DFT (PBE) gives TmLa in P-6m2 (+1.12% shear, axes [1-100] and [11-20]) a magnetization M of 0.56 μB/atom. DFT (PBEsol) predicts that SrHfRu<sub>2</sub>Ge<sub>2</sub> in Pmn2<sub>1</sub> (under uniaxial strain of +1% in the [010] direction) has a density of states N(E) averaged over approximately E<sub>F</sub> ± 0.4 eV of 0.602 states/eV per atom. SevenNet-l3i5 (machine-learned potential) gives Na<sub>2</sub>Nb<sub>2</sub>O<sub>3</sub>Se<sub>3</sub> in R3 a volume of 18.5 Å^3/atom. DFT (PBEsol) predicts that SrMgNi4O8 in I-4m2 (spins alternating (110) planes) has a magnetization M of 0.00 μB/atom. r2SCAN meta-GGA predicts that tetragonal lead(II) titanate in P4mm has a volume of 13.0 Å^3/atom. In the lab, it shows a volume of 12.62 Å³/atom (298 K, diffraction). PBE+U gives Bi3MnWO9 in P21 a formation energy per atom of -1.90 eV per atom. DFT (PBEsol) gives CdZn4S5 in R3m a volume of 20.3 Å^3/atom. revPBE predicts that rutile tin(IV) oxide in P4<sub>2</sub>/mnm (under uniaxial strain of +0.75% in the [001] direction) has a lowest zone-center optical phonon frequency (negative if imaginary) of 57.06 cm-1. DFT (PBE) gives Pb5CdTe6 in C2/m (+3% uniaxial strain along [010]) (remark: without LO-TO splitting) a top zone-centre optical mode of 111 cm-1. DFT (PBEsol) gives CdSnO<sub>3</sub> (cadmium metastannate) in C2/m an electron effective mass m* of 0.12 m_0. DFT (PBE) gives TiSiO<sub>4</sub> (titanium orthosilicate) in F-43m (remark: without LO-TO splitting) a top zone-centre optical mode of 1045 cm-1. DFT (PBE) predicts that Mg<sub>2</sub>Hg<sub>2</sub>SeTe<sub>3</sub> in Cm has a D<sub>calc</sub> of 5.607 g/cm3, a mean distance to the closest neighbouring atom of 2.756 Å, a cell parameter a of 16.86 Å, a b-axis lattice constant of 4.576 Å, a c of 7.932 Å and an angle between the a and c axes of the conventional cell of 118.1 deg. rigid-ion Morse (force field) predicts that Sr2TiSnO6 in I4/m (+3% uniaxial strain along [001]) has a volume of 12.9 Å^3/atom. DFT-LDA gives CdZn4Se5 in I-4m2 a hole conductivity effective mass (directional harmonic mean) of 0.198 m_0. DFT (PBE) predicts that LuAuGe in P6<sub>3</sub>mc (under uniaxial strain of -0.5% in the [0001] direction) has an average lateral strain of 0.103 %. r2SCAN meta-GGA gives Ti<sub>8</sub>N<sub>5</sub> in P-4m2 ((100) biaxial strain, ε = -0.75%) a volume of 11.5 Å^3/atom. rev-vdW-DF2 predicts that MoVSn<sub>2</sub>Se<sub>8</sub> in Pm ((001) biaxial strain, ε = +0.8%) has a density of states N(E) averaged over approximately E<sub>F</sub> ± 0.4 eV of 0.417 states/eV per atom, a strain energy E<sub>s</sub> of 0.603 meV per atom and an average in-plane stress (tensile positive) of 0.487 GPa. GFN1-xTB (tight binding) gives GeC (germanium carbide) in Imm2 a calculated band gap E<sub>g</sub> of 0.00 eV. DFT (PBE) gives ScSn<sub>2</sub>BiO<sub>6</sub> in Imm2 a volume of 15.5 Å^3/atom. PET-OMat-S (machine-learned potential) predicts that PtAl in Pm-3m (fixed NiAl cell) has a compression modulus of 441 GPa. DFT (PBEsol) predicts that BN (boron nitride) in P-6m2 (remark: doubtful: it includes the strain energy of another functional's geometry) has a relative energy vs. the P63/mmc polymorph of -1.35 meV per atom. r2SCAN meta-GGA predicts that InGa<sub>2</sub>AlSb<sub>4</sub> in R3m (under uniaxial strain of +1.5% in the [0001] direction) has a volume of 30.8 Å^3/atom. DFT (PBEsol) gives a nanosheet of MoSSe (-1% in-plane biaxial strain) an electron affinity of 3.94 eV. WC gives CsCl-type cobalt monoaluminide a density of states N(E) averaged over approximately E<sub>F</sub> ± 0.2 eV of 0.433 states/eV per atom and an average Fermi velocity of 3.178 10⁵ m/s. DFT (PBEsol) predicts that H<sub>2</sub>ZnSO<sub>5</sub> in P-1 has a volume of 9.7 Å^3/atom. In experiments on H2ZnSO5 (C2/c), the volume is 9.83 Å³/atom (diffraction). DFT (PBEsol) predicts that Sr<sub>2</sub>GaBiO<sub>6</sub> in Fm-3m (fixed Sr<sub>2</sub>GaTaO<sub>6</sub> cell) has a compression modulus of 184 GPa. optB86b-vdW predicts that Ag<sub>2</sub>CaNI in P4/mmm (remark: doubtful) has a volume of 20.0 Å^3/atom. PET-MAD-S 1.6 (machine-learned potential) gives BaHgF<sub>4</sub> in R-3m a volume of 17.0 Å^3/atom. PET-OMat-S (machine-learned potential) gives Ce<sub>3</sub>Al in Pm-3m a volume of 25.9 Å^3/atom. When Ce3Al (P63/mmc) is measured, the volume is 29.27 Å³/atom (diffraction). DFT (PBE) predicts that Ni<sub>4</sub>Ti<sub>2</sub>V<sub>2</sub>Ge<sub>7</sub> in I4/mmm has a cell parameter a of 12.87 Å and a c of 5.054 Å. DFT (PBE) gives HfZr<sub>2</sub>SiO<sub>8</sub> in P-4m2 a hole conductivity effective mass (directional harmonic mean) of 1.502 m_0. DFT (PBEsol) predicts that Al5AsSb4 in R3m (+1% biaxial strain in the (0001) plane) has a strain energy E<sub>s</sub> of 1.984 meV per atom and an average in-plane stress (tensile positive) of 1.152 GPa.